Q: What does SevenNet-l3i5 (machine-learned potential) give for Au2AsPO8 (#5)?
A: The formation enthalpy is -1.00 eV/atom.

Task: estimate the DFT (r2SCAN) result for high-temperature clinoenstatite (MgSiO3) (C2/c) (-3% biaxial strain in the (001) plane).
Answer: mean biaxial stress (tension positive) -5.858 GPa

Task: estimate the DFT-PBEsol result for ordered PbTe0.75Se0.25 (#160).
Answer: Hill-averaged shear modulus G_H 22.37 GPa, Young's modulus (Voigt–Reuss–Hill average) 56.25 GPa, C11 70.22 GPa, C12 19.83 GPa and C13 29.36 GPa

Task: estimate the PET-OMAD-S (machine-learned potential) result for quartz (silicon(IV) oxide) (#152) (+1.5% (0001) biaxial strain) (remark: without LO-TO splitting).
Answer: ω_max(Γ) 1127 cm-1
In the lab, unstrained SiO2 (P3221) shows a highest zone-centre phonon of 1157 cm⁻¹ (1.5 K, infrared reflectivity fit).

Task: estimate the PW91 result for a freestanding sheet of AlCuI4 (-0.5% equibiaxial in-plane strain).
Answer: calculated band gap 0.55 eV

Task: estimate the PET-OMAD-S (machine-learned potential) result for In2NAs (#156).
Answer: atomic volume 21.4 Å3/atom

Q: What does DFT-PBE give for TiSi2C3 (#186) (remark: doubtful)?
A: The average ε_∞ is 11.18 and the static refractive index n(0) averaged over directions is 3.344.

Q: What does hybrid DFT (HSE06) give for LaAl2GaO6 (R3) (on the lattice of InAl2GaO6)?
A: The calculated minimum vertical band gap is 6.165 eV.

Q: What does DFT-PBE give for PtK2C2 (#164) ([11-20] axis strained uniaxially by +1%)?
A: The atomic volume is 24.7 Å3/atom.

Task: estimate the DFT-PBE result for BaLaAl8 (Cmmm).
Answer: atomic volume 22.5 Å3/atom

Task: estimate the DFT (LDA) result for MnFeNi6 (P4/mmm).
Answer: atomic volume 10.3 Å3/atom

Task: estimate the DFT (LDA) result for Sc3BPb (Pm-3m).
Answer: Poisson's ratio ν_H in the Hill approximation 0.175, polycrystalline longitudinal sound velocity 5.538 km/s, speed of sound (shear waves, polycrystal) 3.477 km/s and Debye temperature from elastic wave velocities 426.5 K